First-principles data

formula  symmetry  system  method  result  experiment
rocksalt CaTe  -  -  LAK  lattice constant a 6.454 Å  a = 6.345 Å (rocksalt)
Zr₅Pb₃  P6₃/mcm  -  HSE06 hybrid DFT  formation energy -0.40 eV per atom  formation enthalpy -404 kJ/mol, or -0.524 eV per atom (give or take 0.032, by direct synthesis calorimetry)
defect chalcopyrite ZnGa₂Se₄  -  structure relaxed at the r²SCAN level  r²SCAN0  computed band gap 3.46 eV  band gap 2.2 eV (defect chalcopyrite, 298 K, approximate)
K₃Cu₃Th₂S₇  Cmcm  -  optB86b-vdW  lattice constant a 4.035 Å; lattice constant b 13.991 Å; lattice constant c 24.558 Å  -
alpha-Sb₅O₇I  -  -  SCAN  formation energy -1.22 eV per atom  -
erlichmanite (OsS₂)  -  -  HSE06 hybrid DFT  computed least direct gap 1.44 eV  -
Ba4B11O20F  Cmc21  on the r2SCAN structure  HISS  computed band gap 7.55 eV  -
wurtzite BeO  -  -  revTPSS  elastic constant C33 472 GPa; elastic constant C44 136 GPa; elastic constant C66 158 GPa  C33 494 GPa (bromellite), C44 152 GPa (wurtzite (bromellite), measured values adjusted to 0 K), C66 167 GPa (hexagonal)
rutile TiO2  P42/mnm  -  optB86b-vdW  isotropic shear modulus 109 GPa; isotropic Young's modulus 280 GPa; isotropic Poisson's ratio 0.289; elastic constant C11 268 GPa; elastic constant C12 193 GPa; elastic constant C13 156 GPa  shear modulus 111.5 GPa (rutile, polycrystal, 298 K), Young's modulus 283 GPa (rutile, ceramic), Poisson's ratio 0.28 (296 K, purity 99.6%, sample density 4.01 g/cm3), C11 273 GPa (rutile, single crystal, 293 K), C12 177.96 GPa (rutile, single crystal, 298 K), C13 149.57 GPa (rutile, single crystal, 298 K)
Li₂In₂GeS₆  Cc  -  rVV10  volume 23.0 Å³ per atom  volume 22.29 Å³/atom (296 K, diffraction)
orthopyroxene-type MnGeO₃  -  -  PBE0  spin moment of Mn 4.22 μB  ordered moment 4.27 μB (orthopyroxene (enstatite type), for Mn, 4.2 K, first Mn sublattice, neutron diffraction)
orthorhombic GdAlO₃  -  -  PBE+D3  lattice constant a 5.321 Å; lattice constant b 7.453 Å; lattice constant c 5.248 Å  a = 5.305, b = 7.449, c = 5.254 Å (295 K, diffraction, on the paper's own axes)